{"compound": "trigonal BaLuO₆Br", "space_group": "P312", "system": "at 9 GPa", "method": "PBEsol", "volume per atom [Å^3/atom]": 14.0}
{"compound": "orthorhombic Li₃Rh₆SiGe₂", "space_group": "Immm", "method": "PET-MAD-S 1.6 (machine-learned potential)", "bulk modulus K [GPa]": 171}
{"compound": "tetragonal Ag₂CdSiTe₄", "space_group": "I-42m", "method": "r2SCAN", "electron effective mass m* [mₑ]": 0.09}
{"compound": "hexagonal titanium arsenide", "space_group": "P6₃/mmc", "system": "at 7.5 GPa", "method": "LAK", "electronic DOS in a window of about ±0.2 eV centered on the Fermi energy [states/eV per atom]": 0.411}
{"compound": "Mg6TiO8", "space_group": "Fm-3m", "system": "+0.75% uniaxial strain along [001]", "method": "LDA", "volume per atom [Å^3/atom]": 9.7}
{"compound": "CO2", "space_group": "P42/mnm", "method": "r2SCAN+D3(BJ)", "remark": "doubtful: two programs disagree under rVV10", "volume per atom [Å^3/atom]": 14.0, "measured": "CO2 (Pa-3): volume = 14.82 Å³/atom (150 K, diffraction)"}
{"compound": "rhombohedral sodium indium yttrium iodide (Na₂InYI₆)", "space_group": "R3", "system": "on the lattice of Na2InBiI6", "method": "PET-OMAD-S (machine-learned potential)", "lowest zone-center optical phonon frequency (negative if imaginary) [cm-1]": 29.19}
{"compound": "cubic Ti-Pt-Au compound Ti₆PtAu", "space_group": "Pm-3", "system": "on the lattice of Ti6PtIn", "method": "PBEsol", "electronic DOS in a window of about ±0.2 eV centered on the Fermi energy [states/eV per atom]": 1.172}
{"compound": "trigonal Cd₂HgSe₂Te", "space_group": "P3m1", "method": "PET-MAD-S 1.6 (machine-learned potential)", "ΔHf [eV/atom]": -0.55}
{"compound": "hexagonal Nb₄TaC₂N₃", "space_group": "P-6m2", "method": "mBEEF", "ΔHf [eV/atom]": -0.81}
{"compound": "tetragonal Pd-Cu compound PdCu₄", "space_group": "I4/m", "method": "vdW-DF-C09", "ΔHf [eV/atom]": -0.05}
{"compound": "Co2N", "space_group": "Pnnm", "method": "r2SCAN", "remark": "without LO-TO splitting", "maximum zone-center phonon frequency (no LO-TO splitting) [cm-1]": 614}
{"compound": "MgHf4InN2", "space_group": "P-6m2", "method": "PET-MAD-S 1.6 (machine-learned potential)", "bulk modulus K [GPa]": 118}
{"compound": "GeSi3", "space_group": "P-3m1", "method": "HSE06", "volume per atom [Å^3/atom]": 20.7}
{"compound": "InGa4P2Sb3", "space_group": "I-4m2", "method": "MACE-MPA-0 (machine-learned potential)", "bulk modulus K [GPa]": 57}
{"compound": "tetragonal CsKH₂I₄", "space_group": "I422", "method": "HSE06", "calculated bandgap [eV]": 4.61}